Simulation summary

Task: estimate the hybrid DFT (HSE06) result for TmScS3 (space group No. 161) (remark: 4f levels left out).
Answer: calculated band gap 2.98 eV

Task: estimate the DFT (r2SCAN) result for Heusler Co2MnGa (space group Fm-3m).
Answer: magnetic moment 1.10 μ_B/atom
As measured, it has a saturation moment per atom of 1.012 μB (L21 full Heusler (Cu2MnAl type), magnetometry).

Q: What does hybrid DFT (HSE06) give for Te8O17F15 (space group No. 1)?
A: The atomic volume is 15.0 Å^3/atom.

Q: What does r2SCAN+rVV10 give for TiTa2O7 (space group No. 52) (no spin)?
A: The atomic volume is 11.4 Å^3/atom.

Task: estimate the r2SCAN+rVV10 result for Al (aluminum) (space group No. 229).
Answer: atomic volume 16.2 Å^3/atom
In experiments on Al (Fm-3m), the volume is 16.60 Å³/atom (diffraction).

Task: estimate the DFT (r2SCAN) result for Nb5Co4Ge (space group No. 12).
Answer: crystallographic density D_x 8.87 g/cc, energy above the convex hull of competing phases 88 meV per atom, atomization energy per atom 5.65 eV/atom and electronic DOS g(E_F) 0.66 per eV per atom

Q: What does DFT (r2SCAN) give for CaYTiNbO6 (space group No. 9)?
A: The atomic volume is 11.8 Å^3/atom.

Task: estimate the DFT (PBEsol) result for the (001) face of Sc2V5Fe4Ni2Sb7 (space group No. 119).
Answer: work function φ 3.00 eV

Q: What does r2SCAN+rVV10 give for ErZrSbO5 (space group No. 29)?
A: The crystallographic density D_x is 6.15 g/cc and the energy above the convex hull of competing phases is 117 meV per atom.

Task: estimate the DFT (r2SCAN) result for Mn5ZrO8 (space group No. 20).
Answer: crystallographic density D_x 4.99 g/cc, energy above the convex hull of competing phases 98 meV per atom and atomization energy per atom 5.47 eV/atom

Q: What does r2SCAN+rVV10 give for Ni2GaAlS5 (space group No. 8)?
A: The crystallographic density D_x is 4.14 g/cc, the energy above the convex hull of competing phases is 11 meV per atom and the atomization energy per atom is 4.35 eV/atom.

Task: estimate the r2SCAN+U result for CuMgNiO3 (space group No. 8).
Answer: crystallographic density D_x 5.69 g/cc and energy above the convex hull of competing phases 46 meV per atom

Q: What does DFT (r2SCAN) give for ZnTa2N4 (space group No. 46)?
A: The magnetic moment is 0.00 μ_B/atom.

Task: estimate the DFT (PBEsol) result for MgHfZn2 (space group No. 59).
Answer: crystallographic density D_x 7.84 g/cc and electronic DOS g(E_F) 0.60 per eV per atom

Q: What does DFT (r2SCAN) give for the (110) face of linzhiite (iron disilicide)?
A: The work function φ is 4.96 eV.
As measured, FeSi2 (Cmce) has a work function of 4.7 eV (film, ultraviolet photoelectron spectroscopy).

Task: estimate the r2SCAN+U result for the (11-22) face of FeSc2AlO6 (space group No. 157).
Answer: surface energy γ 1.60 J/m²

Task: estimate the r2SCANh result for HgAs2S4 (space group No. 5).
Answer: calculated smallest direct gap 2.72 eV, calculated band gap in the presence of spin-orbit coupling 2.59 eV, crystallographic density D_x 4.32 g/cc and energy above the convex hull of competing phases 33 meV per atom

Task: estimate the r2SCAN+rVV10 result for Pd3SnO5 (space group No. 65).
Answer: atomic volume 12.6 Å^3/atom

Task: estimate the DFT (r2SCAN) result for TiTa2VCr5 (space group No. 44).
Answer: atomic volume 13.7 Å^3/atom

Q: What does PET-OMat, harmonic, on a structure that the potential relaxed and DFT didn't give for BaTi4Cu2 (space group Cmmm)?
A: The MLIP-predicted lowest ω_opt(Γ) (< 0 if imaginary) is 6 cm⁻¹, the ω_max(Γ) (MLIP, no LO-TO splitting) is 288 cm⁻¹, the minimum phonon frequency over cell-doubling q-points with a machine-learned interatomic potential (negative values denote imaginary frequencies) is 2 cm⁻¹, the MLIP minimum phonon frequency ω_min (negative if imaginary, otherwise 0) is 0 cm⁻¹, the upper limit of the phonon spectrum predicted by an ML potential is 288 cm⁻¹ and the mean phonon frequency ⟨ω⟩ (MLIP) is 162 cm⁻¹.

Q: What does hybrid DFT (HSE06) give for LaNiSb (space group No. 216)?
A: The calculated smallest direct gap is 1.45 eV.

Q: What does r2SCAN+rVV10 give for the (100) surface of SnPo (space group Fm-3m)?
A: The work function φ is 4.04 eV.

Q: What does hybrid DFT (HSE06) give for BiTiOsO6 (space group No. 1)?
A: The heat of formation is -1.65 eV/atom.

Q: What does DFT (r2SCAN) give for TaCrC (space group No. 129)?
A: The atomic volume is 11.9 Å^3/atom.

Q: What does r2SCAN+DMFT at 600 K with a fixed double counting give for Hf2Mn4InGa2C3 (space group No. 63) (double counting: fixed, bands: r2scan, kelvin: 600)?
A: The magnetic-ion contribution to the states at the poorer edge of the DMFT gap (0 if there is no gap or a wide band sets it) is 0.00 %.

Q: What does r2SCAN+U give for ZrV2O5 (space group No. 63) (remark: the magnetic order is undecided)?
A: The magnetic moment is 0.50 μ_B/atom.

Q: What does rev-vdW-DF2 give for Ge2SeS (space group No. 26)?
A: The magnetic moment is 0.00 μ_B/atom.

Q: What does DFT (r2SCAN) give for SrAcFe3O7 (space group No. 4)?
A: The highest magnetic moment on any atom is 3.57 Bohr magnetons, the magnetisation μ_0M is 0.00 T and the energy by which FM order is favored over the best competing order is -241 meV per magnetic atom.

Task: estimate the DFT (r2SCAN) result for chalcopyrite CuBS2.
Answer: magnetic moment 0.00 μ_B/atom

Task: estimate the DFT (r2SCAN) result for the (11-2) face of Ca2TaWO6 (space group No. 14).
Answer: surface energy γ 1.52 J/m²

Task: estimate the DFT (r2SCAN) result for the (221) face of Heusler Co2TiSn (space group No. 225).
Answer: surface energy γ 2.28 J/m²

Task: estimate the DFT (r2SCAN) result for V16Zn3Sn5 (space group P4/mmm).
Answer: highest magnetic moment on any atom 1.63 Bohr magnetons, magnetisation μ_0M 0.00 T and Fermi-level spin polarization magnitude 0.00 %